Computed values

Ni3PtN [Pm-3m, No. 221] by DFT-PBEsol -> bulk modulus 261 GPa
LaAg2GeSi [I4mm, No. 107], (001) plane strained biaxially by +2.4%, remaining dimensions unchanged by HISS -> density of states within about 0.2 eV of the Fermi level 0.211 states/eV per atom, energy relative to the unstrained cell 14.64 meV/atom, mean in-plane stress, positive in tension 4.481 GPa
TiIr2In [I4/mmm, No. 139] by PET-OMAD-S (machine-learned potential) -> bulk modulus 220 GPa
BaCaLi2P2 [P-3m1] by DFT (r2SCAN) -> density 3.183 g/cm³, mean distance to the nearest neighbour 2.758 Å, lattice constant a 4.413 Å, lattice constant c 7.832 Å, mean distance from the Li site to its 3 nearest neighbours 2.563 Å
cadmium monosulfide (CdS) [P4_2/mnm, No. 136] by DFT (LDA) -> theoretical smallest direct gap 0.956 eV [measured: CdS (P63mc): band gap = 2.42 eV]
CuV2O6 [P-1], -0.5% uniaxial strain along [001] by WC -> largest spin moment on one atom 0.550 μB [measured: unstrained CuV2O6 (triclinic, P-1): ordered moment = 0.7 μB (for Cu, 0 K, powder neutron diffraction with NMR extrapolation)]
V3Zn6Al2Ga [C2/m, No. 12], biaxially strained by -1.5% in the (001) plane by r2SCAN+SOC -> volume 13.4 Å³ per atom
ScY2AlN4 [I-4, No. 82] by M06-HF -> theoretical smallest direct gap 8.486 eV